First-principles data

We ran r2SCAN on Rb$_2$TeI$_6$ (Fm$\bar{3}$m) (on the lattice of Cs2TeI6) and found that its theoretical minimum direct energy gap is 1.899 eV.
We ran r2SCAN on K$_3$Sb (potassium antimonide) (P6$_3$/mmc) (remark: without LO-TO splitting) and found that its highest optical phonon frequency at Γ is 135 cm⁻¹.
We ran r2SCAN on Pt$_7$PdGeSi$_7$ (Pm) and found that its formation energy is -0.6 eV per atom.
We ran r2SCAN+D3(BJ) on monoclinic ReMo<sub>3</sub>S<sub>4</sub>Te<sub>4</sub> (Pm) (at 0.5 GPa) and found that its volume is 21 Å^3/atom.
When Ga2AlAs3 (Cc) is calculated with PET-OMAD-S (machine-learned potential), the volume is 23 Å^3/atom.
We ran LAK on HfZrSe4 (R-3m) and found that its mean density of states in a window of roughly ±0.2 eV centred on E$_F$ is 0.221 states/eV per atom.
We ran PBE on tetragonal GeO$_2$ and found that its theoretical minimum direct energy gap is 1.616 eV. As measured, it has a band gap of 4.68 eV (rutile).
We ran HSE06+D3(BJ)-ATM on In$_3$Ga$_2$AlAs$_6$ (indium gallium aluminum arsenide) (C222) and found that its theoretical minimum direct energy gap is 0.962 eV.
We ran rigid-ion Morse (force field) on GeSi3O8 (Pmmm) (+2.4% biaxial strain in the (001) plane) and found that its volume is 9 Å^3/atom.
When ScB$_2$N$_3$ (Fmm2) is calculated with rev-vdW-DF2, the volume is 12 Å^3/atom.
When InBNP (Amm2) is calculated with LDA (remark: doubtful: it includes the strain energy of another functional's geometry), the formation energy is 0.5 eV per atom.
We ran LDA on rhombohedral MoS$_2$ (at 1 GPa) and found that its volume is 17 Å^3/atom. In the lab, MoS2 (R3m) at ambient pressure shows a volume of 17.68 Å³/atom (diffraction).
When Mn2AuZn (P4/mmm) (+2% uniaxial strain along [110], other dimensions held) is calculated with PBEsol, the mean density of states in a window of roughly ±0.4 eV centred on E$_F$ is 0.668 states/eV per atom, the maximum local spin moment is 3.383 Bohr magnetons, the E$_{strain}$ is 3.979 meV per atom and the uniaxial stress σ (positive in tension) is 4.382 GPa.
When ordered GaP$_{0.2}$Sb$_{0.8}$ (I$\bar{4}$) is calculated with PBEsol, the volume is 27 Å^3/atom.
We ran r2SCAN on Hf2Zr3Ti3N8 (P2/m) (-4.5% biaxial strain in the (001) plane) and found that its mean density of states in a window of roughly ±0.4 eV centred on E$_F$ is 0.302 states/eV per atom.
We ran PBEsol on a two-dimensional structure of ordered HfSe$_{0.75}$S$_{1.25}$ (-1.2% biaxial strain in its plane) and found that its CBM depth below vacuum is 5.3 eV.